DFT-PBEsol gives monoclinic Ag1 Cl2 K1 in Cm an average distance from the K site to its 4 nearest neighbors of 2.923 Å.
MACE-MPA-0 (machine-learned potential) gives Rh3Pd2Ni2 in R3m a lowest zone-centre optic mode frequency (negative when imaginary) of 54.61 cm⁻¹.
PBE+D3(BJ) predicts that trigonal Ir1 Se2 in P-3m1 has a lowest zone-centre optic mode frequency (negative when imaginary) of 151.9 cm⁻¹.
rVV10 predicts that rhombohedral Br1 K1 O3 in R3m (+1.5% shear deformation between [0001] and [11-20]) has an electron effective mass of 0.65 m₀.
HSE06@PBE gives Zn2SSe in P3m1 (-1% biaxial strain in the (0001) plane) a calculated band gap of 2.57 eV.
DFT-PBE predicts that NbWO4 in I-4m2 (+0.8% biaxial strain in the (001) plane) has a density of states within about 0.2 eV of the Fermi energy of 0.258 states/eV per atom, a strain energy of 3.146 meV per atom and a mean in-plane stress σ<sub>∥</sub> (positive = tensile) of 5.779 GPa.
DFT-PBEsol predicts that trigonal Al1 As3 In3 Sb1 in P3m1 has a K<sub>0</sub> of 54 GPa.
DFT-PBE predicts that β-NaS has an electron effective mass of 0.50 m₀.
rVV10 predicts that orthorhombic Pb1 S1 in Pnma (at the lattice parameters of SnS) (remark: doubtful) has an isotropic shear modulus μ (Hill approximation) of 32.53 GPa, a modulus of elasticity (Hill average) of 84.18 GPa and a ν (Hill average) of 0.294. In experiments on unstrained Pb1 S1 (Fm-3m), the Young's modulus is 68.95 GPa (polycrystal, resonant ultrasound spectroscopy). In experiments on unstrained Pb1 S1 (galena, Fm-3m), the shear modulus is 31.9 GPa (single crystal, 298 K) and the Poisson's ratio is 0.28 (isotropic mean value for mineral).
DFT-PBEsol predicts that MgZnSe2 in P3m1 has a K<sub>0</sub> of 55 GPa.
PET-OMat-S+D3(BJ) (machine-learned potential) gives Na2CaOF2 in P4/mmm (+1% biaxial strain in the (001) plane, other dimensions held) a strain energy of 1.106 meV per atom and a mean in-plane stress σ<sub>∥</sub> (positive = tensile) of 1.057 GPa.
DFT-r2SCAN gives ZrV3N4 in Pm-3m a K<sub>0</sub> of 301 GPa.
PBE+D3(BJ) predicts that 1T-HfSe<sub>2</sub> in P-3m1 (-0.5% uniaxial deformation along [11-20]) has a calculated smallest valence-to-conduction band gap at the same k-point of 1.302 eV. In the lab, unstrained HfSe2 (1T, P-3m1) shows a smallest direct gap of 2.02 eV (reflectivity).
PBE+D3(BJ) gives rhombohedral Bi1 Sb3 Te6 in R3m (+1% isotropic strain within the (0001) plane) a calculated band gap of 0.00 eV. Experimentally, unstrained Bi1 Sb3 Te6 (alloy, R-3m) has a band gap of 0.17 eV (FTIR absorption edge).
DFT (LDA) gives TaNbMo2Al12 in Pmmm (remark: doubtful: it includes the strain energy of another functional's geometry) an E<sub>f</sub> of -0.33 eV atom⁻¹.
GLLB-SC gives tetragonal N2 O1 Zr2 in I4/mmm a calculated band gap of 3.40 eV.
PBEsol+U predicts that tetragonal PbTiO3 in P4mm (+0.8% biaxial strain in the (001) plane) has an average volume per atom of 12.5 Å3/atom. Measurements on unstrained PbTiO3 (P4mm) find a volume of 12.67 Å³/atom (158 K, diffraction).
PW91 predicts that rhombohedral Cd1 Hg4 S5 in R3m (remark: doubtful: the gap is so narrow that the bands may be crossed or inverted) has a calculated smallest valence-to-conduction band gap at the same k-point of 0.029 eV.
DFT-r2SCAN gives hexagonal Co6 Nb1 W1 in P-6m2 a density of states within about 0.2 eV of the Fermi energy of 0.455 states/eV per atom, a degree of spin polarisation around E<sub>F</sub> of -26.07 % and a largest atomic spin magnetic moment of 0.754 Bohr magnetons.
DFT (LDA) predicts that hexagonal Mo3 Se8 Sn1 in P-6m2 (remark: doubtful: it includes the strain energy of another functional's geometry) has an E<sub>f</sub> of -0.48 eV atom⁻¹.
DFT (LDA) gives lonsdaleite (C) in P63/mmc (-1% biaxial strain in the (0001) plane) an electron effective mass of 0.37 m₀. Experimentally, unstrained C (diamond, Fd-3m) has an electron mass of 0.386 m_e (single crystal, conductivity, time-resolved cyclotron resonance).
PET-MAD-S 1.6 (machine-learned potential) predicts that rhombohedral Cl4 In1 Na1 in R-3m (at 4.5 gigapascals) has an average volume per atom of 21.6 Å3/atom.
GFN1-xTB (tight binding) predicts that rutile (TiO<sub>2</sub>) has an average volume per atom of 9.3 Å3/atom. When TiO2 (P42/mnm) is measured, the volume is 10.40 Å³/atom (diffraction).
PBE+D3(BJ) gives trigonal Pt3 Se10 Ti2 in P-3m1 (-1.5% isotropic strain within the (11-20) plane) (remark: doubtful) a density of states within about 0.4 eV of the Fermi energy of 0.308 states/eV per atom.
SCAN gives monoclinic Mo1 O6 W1 in C2/m (remark: doubtful) a directionally averaged hole effective mass (harmonic mean) of 1.865 m₀.
DFT-PBE predicts that rhombohedral Mg1 O8 Zn7 in R3m has an electron effective mass of 0.15 m₀.
DFT-r2SCAN gives tetragonal Ca3 In2 in P4/mbm a lowest zone-centre optic mode frequency (negative when imaginary) of 66.38 cm⁻¹.
DFT-PBE predicts that rhombohedral Li1 O3 Os1 in R-3c (+0.75% isotropic strain within the (0001) plane) has a density of states within about 0.2 eV of the Fermi energy of 0.541 states/eV per atom, a strain energy of 0.830 meV per atom and a mean in-plane stress σ<sub>∥</sub> (positive = tensile) of 2.078 GPa.
DFT-PBE predicts that trigonal Al1 C1 Mn1 V1 in P3m1 (P3m1 ordered phase, 33% dissimilar pairs) has an E<sub>f</sub> of -0.35 eV atom⁻¹.
DFT-PBE gives trigonal O3 Sr1 Ti1 in P3m1 an average volume per atom of 12.8 Å3/atom. Experimentally, O3 Sr1 Ti1 (Pm-3m) has a volume of 11.85 Å³/atom (diffraction).
DFT-PBE gives a sheet of Bi2Br3I3 (+1.2% uniaxial strain in its plane, at right angles to a shortest lattice vector) (remark: doubtful) an E<sub>vac</sub> − E<sub>VBM</sub> of 6.77 eV.
DFT-r2SCAN predicts that cubic Fe1 Pt1 in Pm-3m (remark: not the ground state) has an average volume per atom of 14.2 Å3/atom. When Fe1 Pt1 (P4/mmm) is measured, the volume is 13.80 Å³/atom (diffraction).